According to WC, Li2InBS4 (I-4, #82) (remark: without LO-TO splitting) has a highest-frequency Γ mode without LO–TO splitting of 641 cm^-1.
According to PET-OMat-S (machine-learned potential), TaCoNiCu (Pmmm, #47) (on the lattice of TaRuNiCu) (remark: without LO-TO splitting) has a highest-frequency Γ mode without LO–TO splitting of 194 cm^-1.
At the GGA-PBEsol level, Sn2Ge2S3Se (Cm, #8) (+2% biaxial strain in the (001) plane) (remark: without LO-TO splitting) shows a highest-frequency Γ mode without LO–TO splitting of 233 cm^-1.
According to PET-OMat-S (machine-learned potential), LaAlPAs (Cm) (remark: without LO-TO splitting) has a highest-frequency Γ mode without LO–TO splitting of 431 cm^-1.
According to SOGGA11, CaRuGa2 (P4/mmm, #123) (remark: without LO-TO splitting) has a highest-frequency Γ mode without LO–TO splitting of 223 cm^-1.
At the HSE level, TaWRu4Pt2 (I4/mmm, #139) (remark: without LO-TO splitting) shows a highest-frequency Γ mode without LO–TO splitting of 267 cm^-1.
At the PET-OMAD-S (machine-learned potential) level, CdHg2Zn2Te5 (Imm2, #44) (remark: without LO-TO splitting) shows a highest-frequency Γ mode without LO–TO splitting of 182 cm^-1.
According to BEEF-vdW, O (Cmme, #67) (remark: without LO-TO splitting) has a highest-frequency Γ mode without LO–TO splitting of 1549 cm^-1.
At the r²SCAN+rVV10 level, 2H-WSe2 (P6_3/mmc, #194) (remark: without LO-TO splitting) shows a highest-frequency Γ mode without LO–TO splitting of 310 cm^-1. When it is measured, the highest zone-centre phonon is 310 cm⁻¹ (resonant Raman scattering).
At the HSE level, Ag3SbO4 (P-43n, #218) (-2% uniaxial strain along [110]) (remark: without LO-TO splitting) shows a highest-frequency Γ mode without LO–TO splitting of 719 cm^-1.
According to PET-OMat-S+D3(BJ) (machine-learned potential), LaAuSe2 (Pnnm) (remark: without LO-TO splitting) has a highest-frequency Γ mode without LO–TO splitting of 222 cm^-1.
According to GGA-PBEsol, Sn2Cd3STe4 (R3m, #160) (remark: without LO-TO splitting) has a highest-frequency Γ mode without LO–TO splitting of 240 cm^-1.